| compound | symmetry | case | theory | result | expt. |
|---|---|---|---|---|---|
| CdAs$_2$ (cadmium diarsenide) | I4$_1$22 | - | HSE | mean atomic volume 25.5 Å³/atom | - |
| Ag$_5$SbS$_4$ | Cmc2$_1$ | - | r2SCANh | mean atomic volume 21.3 Å³/atom | volume = 20.87 Å³/atom (diffraction) |
| cubic NiP2 | Pa-3 | (100) surface | RPBE | E$_{ads}$(C) from RPBE 3.371 eV | - |
| IrIn6 | P4/mmm | (103) surface | r²SCAN | surface formation energy 0.50 J m-2 | - |